{"compound": "ordered SnS1.6Se0.4", "space_group": "No. 164", "system": "neutral antisite selenium on the sulfur sublattice (site 1 of 4), 45-atom cell", "experiment": "undoped SnS1.6Se0.4 (alloy, P-3m1): optical gap 1.9 eV (300 K, piezoreflectance)", "method": "RS-DDH", "calculated widest band gap in the vicinity of the Fermi level [eV]": 1.618, "calculated HOMO-LUMO gap [eV]": 1.618}
{"compound": "La2Cu3Al", "space_group": "No. 194", "method": "DFT-PBEsol", "remark": "without LO-TO splitting", "highest-frequency Γ mode without LO–TO splitting [1/cm]": 284}